First-principles data

scandium gallium aluminum nitride (Sc₂GaAlN₄) (P4/mmm, #123), -1.2% biaxial strain parallel to (001)
functional: DFT (PBEsol)
average volume per atom: 10.0 A^3/atom

V4AlC2P (P-6m2)
functional: optB88-vdW
D(E) averaged from about 0.2 eV below to about 0.2 eV above EF: 0.504 states/eV per atom

thallium silver iridium chloride (Tl₂AgIrCl₆) (P3̄m1, #164)
functional: DFT (LDA)
remark: doubtful: it includes the strain energy of another functional's geometry
E_form: -0.77 eV/atom

intermetallic Fe₂Pd₄CuPt (Cmmm, #65), under 12 GPa
functional: DFT (r2SCAN)
unit cell dimension a: 5.382 angstrom
lattice parameter b: 7.306 angstrom
unit-cell edge length c: 5.412 angstrom
density ρ: 12.42 g/cc
mean nearest-neighbour (NN) spacing: 2.634 angstrom
shortest center-to-vertex distance in the Pt coordination polyhedron: 2.656 angstrom

barium magnesium sulfide (BaMg₃S₄) (P6₃/mmc, #194), same cell size and shape as BaMg₃Se₄
functional: DD-RSH-CAM
theoretical minimum direct energy gap: 3.313 eV

barium lanthanum titanium oxide (BaLa₂TiO₆) (C2/m, #12)
functional: WC
remark: doubtful: it includes the strain energy of another functional's geometry
E_form: -3.15 eV/atom

Al₄NP₃ (Amm2, #38)
functional: WC
average volume per atom: 17.5 A^3/atom

Li7TaO6 (R3), -2.25% biaxial strain in the (11-20) plane, other dimensions held
functional: DFT (PBEsol)
E_strained − E_unstrained: 7.261 meV atom⁻¹
average in-plane stress (σxx + σyy)/2 (tensile > 0): -5.931 GPa

intermetallic AlPd₂ (I4/mmm, #139), same cell size and shape as AlAu₂
functional: HISS
remark: without LO-TO splitting
highest optical phonon frequency at Γ: 192 cm^-1

intermetallic HfCuZn₂ (F4̄3m, #216)
functional: hybrid DFT (HSE06)
E_form: -0.15 eV/atom

intermetallic VNi (P2₁/m, #11), +0.8% uniaxial deformation along [010]
functional: DFT (PBEsol)
lowest zone-center optical phonon frequency (negative if imaginary): 128.1 cm^-1

indium aluminum gallium nitride (In₄AlGaN₆) (Pm, #6), +1% uniaxial deformation along [100]
functional: hybrid DFT (HSE06)
lowest zone-center optical phonon frequency (negative if imaginary): 81.90 cm^-1

CuAl₃As₂Te₂ (P4̄m2, #115)
functional: hybrid DFT (HSE06)
theoretical minimum direct energy gap: 1.599 eV

tin chloride (SnCl₃) (C2/m, #12), under 4 GPa
functional: r2SCAN+D3(BJ)
remark: doubtful: the cells may differ in a second way, such as a distortion that only some of them made, so their differences needn't come from the stated change
theoretical minimum direct energy gap: 2.347 eV

ZnGe₄O₉ (C2, #5)
functional: DFT (r2SCAN)
E_form: -1.66 eV/atom

sodium oxide (NaO) (P6₃/mmc, #194)
functional: PET-OMAD-S (machine-learned potential)
average volume per atom: 12.5 A^3/atom
experimental value: NaO (P-62m): volume 12.40 Å³/atom (diffraction)

gallium sulfide (GaS) (R3m, #160)
functional: PBEsol on HSE06 bands+SOC
remark: doubtful: differences from other cells or methods may come from unequal k-meshes, smearings or other settings
isotropic average of the electron mobility at T = 300 K: 92.47 cm²/(V s)
μe,ab (300 K): 96.81 cm²/(V s)
300 K electron mobility along the crystallographic c-axis: 83.80 cm²/(V s)
p-type carrier mobility at 300 K (orientational average): 67.09 cm²/(V s)
hole mobility in the ab plane at 300 K: 21.11 cm²/(V s)
hole mobility parallel to c at T = 300 K: 159.1 cm²/(V s)
experimental value: GaS (P63/mmc): electron mobility 12 cm²/(V s) (Hall mobility), hole mobility 80 cm²/(V s), hole mobility 80 cm²/(V s) (295 K)

LaAuZnGa2 (I-4m2), on the lattice of LaCuZnGa2
functional: DFT (r2SCAN)
remark: without LO-TO splitting
highest optical phonon frequency at Γ: 250 cm^-1

calcium tungsten selenide (CaWSe₄) (I4₁/a, #88)
functional: DFT (r2SCAN)
density ρ: 5.303 g/cc
mean nearest-neighbour (NN) spacing: 2.448 angstrom
unit cell dimension a: 6.488 angstrom
unit-cell edge length c: 16.06 angstrom
average distance from the Se site to the atoms in its nearest-neighbour shell: 2.324 angstrom

pyrite-type SnO₂ (Pa3̄, #205)
functional: SCAN
average volume per atom: 11.0 A^3/atom
experimental value: SnO2 (P42/mnm): volume 11.97 Å³/atom (diffraction)

scandium aluminum nitride (Sc₆AlN₇) (I4/mmm, #139)
functional: DFT (PBEsol)
remark: without LO-TO splitting
highest optical phonon frequency at Γ: 758 cm^-1

GeSi₅ (I4̄m2, #119)
functional: DFT (r2SCAN)
theoretical band gap: 0.74 eV

Y₄PSbBi₂ (P2/m, #10)
functional: DFT (PBEsol)
D(E) averaged from about 0.4 eV below to about 0.4 eV above EF: 0.218 states/eV per atom
largest normal-mode wavenumber at the simulation cell's Brillouin-zone center: 233.7 cm^-1

zirconium palladium oxide (ZrPd₂O₆) (P3̄1m, #162), +1% uniaxial deformation along [11̄00]
functional: hybrid DFT (HSE06)
theoretical minimum direct energy gap: 2.707 eV

ZrTiRu2N4 (Pmmm)
functional: optB88-vdW
D(E) averaged from about 0.2 eV below to about 0.2 eV above EF: 0.723 states/eV per atom
near-EF spin polarization: -19.33 %
largest atomic spin magnetic moment: 0.337 μB

K2BaPtO4 (I-4m2)
functional: hybrid DFT (HSE06)
average volume per atom: 17.5 A^3/atom

strontium calcium sulfide (Sr₄CaS₅) (I4/mmm, #139)
functional: DFT (PBEsol)
E_form: -2.20 eV/atom

SrCaF₂Br₂ (P1̄, #2)
functional: SevenNet-0 (machine-learned potential)
E_form: -3.05 eV/atom

titanium platinum silicide (TiPtSi) (Pnma, #62)
functional: PET-OMAD-S (machine-learned potential)
E_form: -1.07 eV/atom

Ca₄SbCl₅ (Immm, #71)
functional: evGW@r2SCAN
theoretical band gap: 3.54 eV

potassium gold hydride (K₂AuH₅) (I4mm, #107)
functional: DFT (PBEsol)
Debye temperature ΘD from the average sound velocity: 197.5 K

rubidium potassium silver antimonide (RbK₂Ag₃Sb₂) (R3̄m, #166)
functional: DFT (r2SCAN)
theoretical band gap: 1.45 eV